Calculated properties

## monoclinic Mg₄S₂I₃Br (#8), at the lattice parameters of Mg₄Se₂I₃Br
HSE06+D3(BJ) results
remark: doubtful
electron band mass: 0.42 m₀

## trigonal SrYZn₂Ga₂ (#164)
optB88-vdW results
N(E) within ~0.2 eV of EF: 0.396 states/eV per atom

## trigonal Bi₂CN₂O₂ (#164), (101̄0) biaxial strain, ε = -1.2%
HSE06 results
computed energy gap: 2.88 eV

## monoclinic C₆H₆F₈O₆ (#15), at 2 GPa
LDA results
cell volume per atom: 8.6 Å³ per atom
measured: C6H6F8O6 (C2/c) at ambient pressure: volume = 11.06 Å³/atom (293 K, diffraction)

## Cr2Rh5Pt (I4/mmm)
PBEsol results
cell volume per atom: 13.3 Å³ per atom

## orthorhombic V₆CrMn (#65)
PET-OMat-S (machine-learned potential) results
modulus of rigidity (Hill average): 42.93 GPa
Young's modulus (Voigt–Reuss–Hill average): 120.0 GPa
νH: 0.397
aggregate compressional wave velocity VP: 6.126 km/s
polycrystalline transverse sound velocity: 2.528 km/s
θD from elastic constants: 364.6 K

## trigonal Ba₃OS₂ (#164), P3m1-ordered, unlike-pair fraction 17%
r2SCAN+D3(BJ)-ATM results
electron band mass: 0.46 m₀

## CdZn4S2Se3 (Imm2), -3% biaxial strain in the (100) plane, other dimensions held
r2SCAN results
computed energy gap: 1.96 eV

## Ti5NbC3 (P31m)
PET-OMAD-S (machine-learned potential) results
second-order elastic constant C44: 34.78 GPa
νH: 0.294
aggregate compressional wave velocity VP: 6.709 km/s
polycrystalline transverse sound velocity: 3.623 km/s
θD from elastic constants: 510.9 K

## In6AlAs2Bi5 (Cm)
SevenNet-0 (machine-learned potential) results
formation enthalpy: -0.05 eV per atom

## rhombohedral Sc₂GaAl₃ (#166)
HSE06 results
softest optical mode frequency at q = 0 (negative if unstable): 117.3 1/cm

## hexagonal TaCoPd₆ (#187), at the lattice parameters of TaNbPd₆
HSEsol results
net magnetization: 0.31 μ_B/atom

## rhombohedral ScIn₃AlN₅ (#160)
r2SCAN results
direction-averaged hole mass mh (harmonic mean): 0.533 m₀
modulus of rigidity (Hill average): 57.20 GPa
Young's modulus (Voigt–Reuss–Hill average): 152.4 GPa
second-order elastic constant C11: 243.1 GPa
second-order elastic constant C12: 107.8 GPa

## rhombohedral NiAgCu₅ (#160)
r2SCAN results
a: 2.599 Å
c: 43.83 Å
crystallographic density Dx: 9.412 g/cm^3
avg. NN distance rNN: 2.515 Å
shortest bond length from Ni to its first coordination sphere: 2.470 Å
first-shell Ni bond distance (max.): 2.709 Å

## monoclinic HfZrTiVS₈ (#10)
r2SCAN+rVV10 results
crystallographic density Dx: 4.220 g/cm^3
avg. NN distance rNN: 2.444 Å
a: 6.077 Å
b-axis length: 3.508 Å
c: 11.54 Å
cell angle beta (conventional cell): 90.02 degrees

## TiLiAu (I4mm)
SevenNet-0 (machine-learned potential) results
remark: not the ground state
second-order elastic constant C44: 27.08 GPa
νH: 0.427

## α-LiNbWO₆
LDA results
direction-averaged hole mass mh (harmonic mean): 2.558 m₀

## α-oxygen
MN15-L results
largest single-site spin moment (m_max): 0.840 μB

## tetragonal PtPd₂Au (#123), (001) biaxial strain, ε = +3%
HSE12s+SOC results
N(E) within ~0.2 eV of EF: 0.802 states/eV per atom
average electron speed at the Fermi level: 3.961 10⁵ m/s
mean biaxial stress (tension positive): 2.395 GPa

## rhombohedral bismuth ferrite (#161)
HSE06 results
computed energy gap: 3.51 eV

## tetragonal ScPt₆Zn (#123)
r2SCAN results
N(E) within ~0.2 eV of EF: 0.734 states/eV per atom
modulus of rigidity (Hill average): 91.79 GPa
Young's modulus (Voigt–Reuss–Hill average): 242.6 GPa
second-order elastic constant C11: 317.1 GPa
second-order elastic constant C12: 177.7 GPa
second-order elastic constant C13: 182.8 GPa

## CsBiH (C2/m)
r2SCAN results
θD from elastic constants: 94.76 K

## Mg2ZrPbO6 (R3), +2% biaxial strain in the (0001) plane
r2SCAN results
remark: doubtful
direction-averaged hole mass mh (harmonic mean): 2.743 m₀

## rhombohedral Ti₃NiS₆ (#148), (0001) biaxial strain, ε = +1.6%
AM05 results
N(E) within ~0.2 eV of EF: 0.359 states/eV per atom
strain energy per atom: 4.703 meV atom⁻¹
mean biaxial stress (tension positive): 2.697 GPa

## K6AsBi (P-6m2), -1% biaxial strain in the (10-10) plane
r2SCAN results
cell volume per atom: 40.7 Å³ per atom

## C6H12S2 (P-1)
r2SCAN+D3(BJ) results
remark: doubtful
direction-averaged hole mass mh (harmonic mean): 5.257 m₀

## monoclinic XeC₂O₄F₂ (#12), at 6 GPa
r2SCAN+D3(BJ) results
remark: doubtful
direction-averaged hole mass mh (harmonic mean): 2.644 m₀

## 1T-vanadium disulfide
r2SCAN+D3(BJ) results
cell volume per atom: 16.8 Å³ per atom

## EuAg2Si2 (I4/mmm), -0.8% biaxial strain in the (110) plane
PET-OMat-S (machine-learned potential) results
strain energy per atom: 1.113 meV atom⁻¹
mean biaxial stress (tension positive): -1.158 GPa

## tetragonal MnCo₂PtNi₄ (#123)
PBEsol results
net magnetization: 1.08 μ_B/atom

## cubic TiRhCoPb (#216)
WC results
remark: not the ground state
net magnetization: 0.43 μ_B/atom

## cubic perovskite lead metastannate
RS-DDH results
computed energy gap: 3.05 eV
measured: PbSnO3 (Fd-3m): band gap = 2.8 eV (powder, UV-vis diffuse reflectance)